crystal, symmetry, system, functional, remark, maximum zone-center phonon frequency (no LO-TO splitting) [cm-1], measured
strontium tin titanium oxide (Sr2SnTiO6), "I4/m, No. 87", -, DFT-PBEsol, without LO-TO splitting, 784, -
rhombohedral Al4C3, R-3m, +2.4% biaxial strain in the (11-20) plane, DFT-PBE, without LO-TO splitting, 786, "unstrained Al4C3 (R-3m): highest zone-centre phonon 864.4 cm⁻¹ (powder, Raman)"
B2 NiAl, Pm-3m, -, MACE-MPA-0 (machine-learned potential), without LO-TO splitting, 275, -
Si-XII, -, under 2.5 GPa, EDIP (force field), doubtful: it relaxed to a cell whose proportions differ from the given one's by over 8%; without LO-TO splitting, 632, Si (Fd-3m) at ambient pressure: highest zone-centre phonon 520 cm⁻¹ (Raman scattering)
scandium tantalum oxide (ScTaO4), "P-4m2, No. 115", -, SevenNet-l3i5 (machine-learned potential), without LO-TO splitting, 672, -
barium calcium copper oxide (BaCaCu4O4), "I-4m2, No. 119", -, MACE-MPA-0+D3(BJ) (machine-learned potential), without LO-TO splitting, 596, -
Cd3S2Te, "P3m1, No. 156", (0001)-plane biaxial strain: -1%, Stillinger-Weber (force field), without LO-TO splitting, 367, -
MoS2Se2W, "P-6m2, No. 187", (0001)-plane biaxial strain: +3%, PBE+D3(BJ), without LO-TO splitting, 439, -
Al2AsSb, R3m, -, MACE-MPA-0 (machine-learned potential), without LO-TO splitting, 332, -
calcium palladium arsenide (CaPd2As2), "I4/mmm, No. 139", (001)-plane biaxial strain: +3%, DFT-PBE, without LO-TO splitting, 219, -
rock-salt INa, -, -, DFT (LDA), without LO-TO splitting, 132, "INa (Fm-3m): highest zone-centre phonon 115 cm⁻¹ (film, far-infrared transmission)"
barium strontium lead oxide (BaSrPb2O6), "P4/mmm, No. 123", -, SevenNet-l3i5 (machine-learned potential), without LO-TO splitting, 577, -
CTiO4, Pmn21, -, SevenNet-l3i5 (machine-learned potential), without LO-TO splitting, 1980, -
SSeZn2, "P-4m2, No. 115", (100)-plane biaxial strain: +3%, DFT-PBEsol, without LO-TO splitting, 271, -
GeSiTi2, "Pmmm, No. 47", -, MACE-MPA-0 (machine-learned potential), without LO-TO splitting, 344, -
intermetallic Fe2Au3Ni3, "Pmmm, No. 47", -, PET-OMat-S (machine-learned potential), without LO-TO splitting, 215, -
AlAsInSb, "P-4m2, No. 115", -, PBEsol+D3(BJ), without LO-TO splitting, 346, -
2H-AsGa, -, -, DFT-PBEsol, without LO-TO splitting, 264, "AsGa (P63mc): highest zone-centre phonon 267 cm⁻¹ (nanostructure, Raman scattering at room temperature)"
HfZrRuN3, P21/m, -, PET-OMat-S (machine-learned potential), without LO-TO splitting, 620, -
PtPbSeTe, P4/mmm, -, DFT-PBEsol, without LO-TO splitting, 177, -
rock-salt TiN, Fm-3m, -, MEAM (force field), without LO-TO splitting, 458, -
fluorite-type CoSi2, "Fm-3m, No. 225", (001)-plane biaxial strain: +0.8%, GFN1-xTB (tight binding), without LO-TO splitting, 333, -
intermetallic RuCo2Pt3Ni2, "P4mm, No. 99", -, MACE-MPA-0 (machine-learned potential), without LO-TO splitting, 224, -
barium titanium lead oxide (Ba2TiPbO6), "Fm-3m, No. 225", -, SevenNet-l3i5 (machine-learned potential), without LO-TO splitting, 687, -